EuGe2-type CaSi2 in P-3m1, (11-20) surface, 5.8 Å film by DFT-PBE => WF 4.01 eV
AsIn2P in R-3m, no. 166, (11-20) surface plane, 5.9 Å thick film by DFT (LDA) => WF 4.76 eV
CoFeNi in Imm2, no. 44, (010) surface plane, 5.3 Å thick film by DFT-PBEsol => WF 4.76 eV
NiCuIn in P3m1, (11-20) surface, 6.3 Å film by DFT (LDA) => WF 4.84 eV
Ni3Pt in C2/m, no. 12, (110) surface plane, 8.8 Å thick film by DFT-r2SCAN => WF 4.88 eV
Cd2Ni3Sn2 in C2/m, no. 12, (110) surface plane, 8.0 Å thick film by DFT-r2SCAN => WF 4.08 eV
AsTa in I41md, no. 109, (110) surface plane, 4.9 Å thick film by DFT-PBE => WF 4.60 eV
TlInBi2 in Pmma, (100) surface, 9.7 Å film by revPBE => WF 3.47 eV
AlO3V in R-3, no. 148, (0001) surface plane, 9.1 Å thick film by DFT-PBEsol => WF 3.45 eV
MnP-type PdSi, (001) surface plane, 6.1 Å thick film by DFT (LDA) => WF 4.75 eV
Au3In in Pmmn, (100) surface, 4.7 Å film by DFT-PBEsol => WF 4.74 eV
GeNiSi in F-43m, (110) surface, 7.8 Å film by DFT (LDA) => WF 4.91 eV
CoNiSi2 in Pmn21, no. 31, (010) surface plane, 15.6 Å thick film by DFT (LDA) => WF 4.96 eV
half-Heusler GePtTi, (110) surface plane, 6.3 Å thick film by DFT-PBE => WF 4.23 eV
C5Ta4W in Immm, no. 71, (010) surface plane, 8.8 Å thick film by DFT-PBE => WF 3.68 eV
CsCl-type BeCo, (110) surface plane, 11.0 Å thick film by DFT-PBE => WF 4.94 eV
CoCu in P-6m2, no. 187, (11-20) surface plane, 6.1 Å thick film by DFT-PBEsol => WF 4.63 eV
Cu5Ni in C2/m, no. 12, (100) surface plane, 8.2 Å thick film by optB88-vdW => WF 5.14 eV
STi, (10-10)-oriented slab, thickness ≈ 8 Å, O substituted for the outermost S by DFT-PBE => WF 2.60 eV
C3Hf2Ti in P-3m1, no. 164, (10-10) surface plane, 8.3 Å thick film by DFT-PBEsol => WF 3.70 eV
beta-MoSi2, (0001) surface plane, 4.4 Å thick film by rev-vdW-DF2 => WF 4.45 eV [expt.: MoSi2 (I4/mmm): work function 4.5 eV (approximate mid-value of reported values)]
C2SiW in R3m, no. 160, (11-20) surface plane, 9.3 Å thick film by DFT-PBEsol => WF 4.72 eV
NiPdSi2 in P21, no. 4, (001) surface plane, 9.3 Å thick film by DFT-PBEsol => WF 4.58 eV
C54 TiSi2 in Fddd, (100) surface, 6.0 Å film by DFT-PBEsol => WF 4.02 eV [expt.: TiSi2 (Fddd): work function 4.53 eV (photoemission in ultrahigh vacuum)]
Al2NiRu in P4/mmm, no. 123, (110) surface plane, 12.6 Å thick film by DFT-PBEsol => WF 4.87 eV
BiNa in P4/mmm, no. 123, (110) surface plane, 12.0 Å thick film by DFT-PBE => WF 3.24 eV
HfN5Ti4 in Immm, no. 71, (001) surface plane, 22.7 Å thick film by DFT (LDA) => WF 3.39 eV
1T-PtSSe, 2D sheet, 4 layers thick by rev-vdW-DF2 (remark: doubtful) => WF 5.67 eV
Al4CoPtRu2 in P4/mmm, no. 123, (110) surface plane, 6.3 Å thick film by DFT-PBEsol => WF 4.92 eV
Ni2TlS2 in I4/mmm, (101) surface, 10.7 Å film by DFT-r2SCAN => WF 4.84 eV
HfSe2Te2Zr in Pm, no. 6, 2D sheet, 1L by optB88-vdW => WF 4.45 eV
FeNiB2 in Amm2, (010) surface, 8.4 Å film by BLYP (remark: doubtful) => WF 4.19 eV